First-principles data

formula & space group & functional & atomic volume [Å³ per atom] & observed \\
\hline
NaSr₄B₃N₆ & Im3̄m & PBEsol & 15.0 & volume = 15.48 Å³/atom (diffraction) \\
m-gallium telluride & - & r2SCAN+D4 & 30.7 & volume = 29.94 Å³/atom (diffraction) \\